Simulation summary

Task: estimate the PBEsol+SOC result for rhombohedral NiCrF6 (R-3) (remark: not the ground state).
Answer: net magnetization 0.50 μB per atom

Q: What does HSE06 give for La2NiCuC (P4/mmm) (on the lattice of La2NiZnC)?
A: The net magnetization is 0.12 μB per atom.

When MnFeCoSi (F-43m) is measured, the saturation moment per atom is 0.925 μB (quaternary Heusler, Y-type (LiMgPdSn)).
Task: estimate the vdW-DF-cx result for quaternary Heusler MnFeCoSi.
Answer: net magnetization 1.00 μB per atom

Task: estimate the PBEsol+SOC result for orthorhombic PrInSe2 (Amm2).
Answer: net magnetization 0.51 μB per atom

In the lab, MnV2O4 (Fd-3m) shows a saturation moment per atom of 0.3 μB (spinel).
Task: estimate the TASK result for MnV2O4 (Fd-3m) (remark: not the ground state).
Answer: net magnetization 1.29 μB per atom

Task: estimate the PBEsol result for orthorhombic ordered CuSn0.5Si0.5O3 (Pmm2) (remark: not the ground state; doubtful: it relaxed to a cell whose proportions differ from the given one's by over 8%).
Answer: net magnetization 0.19 μB per atom

Q: What does LDA give for tetragonal Fe8Co2GaSn (I4/mmm)?
A: The net magnetization is 1.72 μB per atom.

Q: What does PBEsol+SOC give for hexagonal CaCo3SnGe (P-6m2) (same cell size and shape as CaRh3SnGe) (remark: doubtful)?
A: The net magnetization is 0.07 μB per atom.